tetragonal niobium monoarsenide (I4₁md), -2% biaxial strain in the (110) plane; SCAN; volume 17 Å³/atom; vs observed: unstrained NbAs (I41md): volume 17.39 Å³/atom (diffraction)
tetragonal Sr₂ZrHfO₆ (P4/mmm); DFT (r2SCAN) (remark: doubtful: it includes the strain energy of another functional's geometry); energy of formation -3.7 eV/atom
tetragonal Pb₃ZrTi₂O₉ (P4mm), +3% biaxial strain in the (001) plane, other dimensions held; DFT (PBEsol); computed band gap 1.7 eV
monoclinic HfTiNi₂Si₄ (Pm); DFT (PBE); energy of formation -0.4 eV/atom